Simulation summary

stannite Cu2MnS4Sn, biaxially strained by +3% in the (110) plane, cell otherwise fixed by PBEsol → electronic density of states near the Fermi level (within about 0.2 eV) 0.128 states/eV per atom, electron spin polarization in an energy window around EF 18.88 %, highest spin moment of any atom 4.099 μ_B, average in-plane stress (σxx + σyy)/2 (tensile > 0) 4.502 GPa [experiment: Cu2MnS4Sn (I-42m): ordered moment 4.28 μB (for Mn, at 2 K, by neutron diffraction, on a single crystal)]
MoCoNiSi6 (space group Imm2) by PBE → ΔHf -0.24 eV atom⁻¹
As2Ga4NP (space group Aem2, orthorhombic) by PBEsol → ΔHf -0.31 eV atom⁻¹
O3SrTi (space group Amm2, orthorhombic), lattice fixed to that of BaTiO3 by SCAN → calculated minimum direct energy gap 3.312 eV [experiment: unstrained O3SrTi (cubic perovskite, Pm-3m): smallest direct gap 3.77 eV (single crystal, 300 K, spectroscopic ellipsometry)]
spinel MnSc2Se4 by r2SCAN → net magnetization 0.71 μ_B/atom [experiment: saturation moment per atom 0.6786 μB (single crystal, in a saturating field, 0.5 K, pulsed-field magnetization to 23 T)]
Br5CoCs3 (space group I4/mcm, tetragonal), biaxially strained by +1% in the (001) plane by LDA → calculated band gap 0.60 eV
InAl2P3 (space group P3m1), at 8 GPa by PBE → average volume per atom 20.7 Å^3/atom
O4TiZr (space group P-4m2, tetragonal), at 12 GPa by rigid-ion Morse (force field) → average volume per atom 10.3 Å^3/atom
Ga2AlP3 (space group P3m1) by r2SCAN → average volume per atom 20.4 Å^3/atom
Se2W, two-dimensional (2D) nanosheet by PBEsol → E_vac − E_VBM 5.14 eV
Br2Ca, two-dimensional (2D) nanosheet by PBE → E_vac − E_VBM 7.60 eV
GaAlPAs (space group P3m1), -0.5% biaxial strain in the (0001) plane by GFN1-xTB (tight binding) → average volume per atom 22.2 Å^3/atom
Pd2In3 (space group P-3m1) by PBEsol → average volume per atom 19.6 Å^3/atom
CoFe (space group Imma), -0.8% biaxial strain in the (001) plane by PBEsol → average volume per atom 10.8 Å^3/atom [experiment: unstrained CoFe (Pm-3m): volume 11.66 Å³/atom (diffraction)]
In6SSe5, two-dimensional (2D) nanosheet by r2SCAN → lattice parameter along the a axis 4.011 angstrom, b 20.82 angstrom, mean nearest-neighbour distance 2.620 angstrom, thickness t measured between outermost atomic centres 5.372 angstrom, shortest In–X distance (X in the first shell) 2.538 angstrom, first-shell In bond distance (max.) 2.798 angstrom
CsCu2Br3 (space group Cmcm), on the lattice of CsCu2Cl3 by PBEsol → calculated band gap 1.66 eV [experiment: unstrained CsCu2Br3 (Cmcm): optical gap 3.89 eV (powder, photoluminescence excitation peak at room temperature)]